tetragonal AlTh₂H₄ (I4/mcm); r2SCAN+D4; density ρ 8.74 g/cm3; energy relative to the most stable decomposition products 37 meV per atom; electronic DOS g(E_F) 0.21 per eV per atom
monoclinic AuAgTe₄ (P2/c); HSE06; calculated energy band gap 0.1 eV [measured: band gap = 0 eV (metallic, no gap)]